{"formula": "chalcopyrite MgGeAs2", "xc": "vdW-DF3-opt2", "mean atomic volume [Å3/atom]": 25.1}
{"formula": "Heusler FeCo2Ga", "case": "+0.8% equibiaxial strain in (001)", "xc": "hybrid DFT (HSE06)", "remark": "without LO-TO splitting", "ω_max(Γ) [cm-1]": 256}
{"formula": "HgMg4Se4Te", "sg": "Imm2", "xc": "DFT (r2SCAN)", "remark": "doubtful", "hole effective mass (harmonic mean over directions) [m_e]": 0.519}
{"formula": "MgCN2", "sg": "#166", "xc": "hybrid DFT (HSE06)", "computed minimum direct band gap [eV]": 2.167}
{"formula": "Cd3InAlS6 (cadmium indium aluminum sulfide)", "sg": "#160", "xc": "rVV10", "remark": "without LO-TO splitting", "ω_max(Γ) [cm-1]": 357}
{"formula": "Cu2Ga3 intermetallic", "sg": "#164", "case": "ε_[0001] = +2.25%, uniaxial", "xc": "hybrid DFT (HSE06)", "mean atomic volume [Å3/atom]": 15.6}
{"formula": "CaSn2Se3", "sg": "Immm", "xc": "DFT (r2SCAN)", "lattice parameter a [Å]": 4.249, "lattice constant b [Å]": 5.998, "c [Å]": 12.80, "density [g/cm3]": 5.234, "average nearest-neighbor distance ⟨d_NN⟩ [Å]": 2.988, "average distance from Ca to its 6 nearest neighbors [Å]": 2.984}
{"formula": "PdGeS4", "sg": "#10", "xc": "r2SCAN+rVV10", "remark": "without LO-TO splitting", "ω_max(Γ) [cm-1]": 362}
{"formula": "Cu2O (copper oxide)", "sg": "#225", "xc": "DFT (r2SCAN)", "mean atomic volume [Å3/atom]": 11.0, "expt.": "Cu2O (Pn-3m): volume 12.96 Å³/atom (diffraction)"}
{"formula": "In5AlP4As2", "sg": "#156", "case": "+0.8% equibiaxial strain in (0001)", "xc": "GW (G0W0@HSE06)", "computed minimum direct band gap [eV]": 1.385}
{"formula": "Co2CuAl intermetallic", "sg": "#225", "xc": "DFT (PBEsol)", "ΔE_f [eV per atom]": -0.15}
{"formula": "Zr4RuCu intermetallic", "sg": "#65", "case": "(100)-plane biaxial strain: +1%, cell clamped out of plane", "xc": "DFT (PBEsol)", "density of states within about 0.2 eV of the Fermi energy [states/eV per atom]": 0.652, "total energy per atom referenced to zero strain [meV atom⁻¹]": 3.408, "mean in-plane stress σ_∥ (positive = tensile) [GPa]": 2.878}